orthorhombic NiSi (Pnma, orthorhombic) by isotropic Eliashberg theory in r2SCAN -> superconducting T_c within the isotropic approximation to Eliashberg theory 0.0 K
BiIn2Te3 (P-3m1) by r2SCAN+rVV10 -> formation energy from the elements -0.31 eV atom⁻¹
Ni₃GeS (Pmc2₁, orthorhombic) by r2SCAN+rVV10 -> formation energy from the elements -0.32 eV atom⁻¹
Nb₃Mo₃AlSn intermetallic (R3, rhombohedral) by DFT-r2SCAN -> formation energy from the elements -0.21 eV atom⁻¹
Y₁₀In₃Bi₃ intermetallic (P6̄2m, hexagonal) by DFT-PBEsol -> bulk modulus 63 GPa
Ga₂SiS (I4̄2d, tetragonal) by DFT-HSE06 -> BTE-calculated a-axis lattice thermal conductivity κ_L at room temperature at the HSE06 level 11.86 W m-1 K-1, lattice thermal conductivity along the b axis at room temperature from the Boltzmann transport equation with HSE06 11.86 W m-1 K-1, κ_L along c at room temperature (HSE06, phonon BTE) 12.44 W m-1 K-1, phonon mean free path at 50% cumulative lattice thermal conductivity at room temperature (BTE, HSE06) 168.6 nm, mean lattice contribution to the thermal conductivity at room temperature with all elements monoisotopic (Boltzmann equation, HSE06) 12.21 W m-1 K-1, 4ph share of the total scattering rate of heat-carrying phonons at room temperature (HSE06 phonon BTE) 9.5 %
Ti₅Sn₃ intermetallic (P6₃/mcm, hexagonal) by r2SCAN+rVV10 -> cell volume per atom 18.8 Å³/atom [experiment: volume 19.13 Å³/atom (diffraction)]
cesium tin telluride (Cs₂SnTe₄) (Pnma, orthorhombic) by r2SCAN+rVV10 -> formation energy from the elements -0.78 eV atom⁻¹